Computed values

Crystal, Space group, Case, measured, Method, Result
Pb2FeMoO6, #107, -, -, r²SCAN+rVV10, maximum local magnetic moment 3.71 Bohr magnetons; magnetization 0.37 T; modulus of the electron spin polarization P(EF) 100 %; FM stabilisation energy against the most favourable competing order 64 meV per magnetic atom
Hf2Si2AsSe, #129, no spin, -, r2SCAN meta-GGA, enthalpy of formation -0.93 eV/atom
TmOs3B2, #191, -, -, DFT (PBE), calculated density 15.78 g/cm^3; signed distance to the hull of all other phases (positive above) 76 meV atom⁻¹; N(EF) 0.47 per eV per atom
MnTa2O6, #136, -, -, "a Pourbaix diagram (r²SCAN+U, with tabulated energies of ions and oxides)", maximum fraction of atoms other than O and H dissolved or released as gas at pH 0 between 1.23 and 1.8 V 33 %; volume of O-bearing solid corrosion products normalised to the parent volume where the parent is least stable in the 1.23 to 1.8 V window at pH 0 0.8; maximum Pourbaix decomposition energy at pH 0 from 1.23 to 1.8 V 0.25 eV/atom
BaCa(CO3)2, P21/m, -, -, evGW0 from PBE, minimum direct band gap (evGW0) 8.71 eV
WB4, #194, -, -, r2SCAN meta-GGA, enthalpy of formation -0.24 eV/atom
BaZr2F10, #15, -, BaZr2F10 (β): density 4.35 g/cm³, PBE0, calculated minimum direct energy gap 9.76 eV; calculated density 3.23 g/cm^3
K3NaMo2O8, #164, -, -, HSE06 hybrid DFT, calculated VBM–CBM gap 6.06 eV